Calculated properties

With PBEsol, we obtain for La₂FeAlO₆ (#225) (at p = 5 GPa) (remark: doubtful) a cell volume per atom of 10.5 Å³/atom.
With LAK, we obtain for rutile SnO2 (P42/mnm) a cell volume per atom of 12.3 Å³/atom. In the lab, it shows a volume of 11.97 Å³/atom (diffraction).
With Stillinger-Weber (force field), we obtain for Cd₃HgZn₂S₆ (#8) a cell volume per atom of 23.1 Å³/atom.
Calculations on LiCoF4 (P21/c) with PBE (remark: not the ground state) yield a cell volume per atom of 11.3 Å³/atom. In experiments on it, the volume is 10.65 Å³/atom (diffraction).
With PBE+D3(BJ), we obtain for WMoP₂I₂ (#187) a cell volume per atom of 19.5 Å³/atom.
Calculations on delta-Al3Pd2 (P-3m1) with SevenNet-l3i5 (machine-learned potential) yield a cell volume per atom of 16.3 Å³/atom.
With PBEsol+D3(BJ), we obtain for rubidium bromide (RbBr) (#221) (-2% biaxial strain parallel to (001)) a cell volume per atom of 30.6 Å³/atom. In experiments on unstrained RbBr (Fm-3m), the volume is 40.65 Å³/atom (diffraction).
Calculations on lutetium orthoniobate (LuNbO₄) (#65) with r2SCAN yield a cell volume per atom of 12.8 Å³/atom.
Calculations on LuTaO4 (P2/c) with CHGNet 0.3.0 (machine-learned potential) yield a cell volume per atom of 12.6 Å³/atom. Experimentally, it has a volume of 11.92 Å³/atom (diffraction).
Calculations on V₂TaMoC₄ (#12) with PET-OMat-S (machine-learned potential) yield a cell volume per atom of 10.0 Å³/atom.
With GFN1-xTB (tight binding), we obtain for wurtzite copper monochloride a cell volume per atom of 20.9 Å³/atom. In experiments on CuCl (P63mc), the volume is 21.25 Å³/atom (diffraction).
With SevenNet-l3i5 (machine-learned potential), we obtain for elemental cadmium (Cd) (#166) a cell volume per atom of 22.7 Å³/atom. Measurements on Cd (P63/mmc) find a volume of 21.59 Å³/atom (diffraction).
With SCAN, we obtain for TiAu (#51) (at p = 9 GPa) (remark: doubtful) a cell volume per atom of 15.6 Å³/atom. As measured, TiAu (Pm-3m) at ambient pressure has a volume of 17.23 Å³/atom (diffraction).
With MACE-MPA-0 (machine-learned potential), we obtain for double perovskite barium nickel tungstate a cell volume per atom of 13.8 Å³/atom. Experiment gives it a volume of 13.11 Å³/atom (diffraction).
Calculations on Si₃GeSn₂ (#44) (-1% biaxial strain parallel to (001)) with PBE yield a cell volume per atom of 25.3 Å³/atom.
Calculations on GeSi5 (Pmma) (-2.4% uniaxial strain along [010]) with PBEsol yield a cell volume per atom of 20.3 Å³/atom.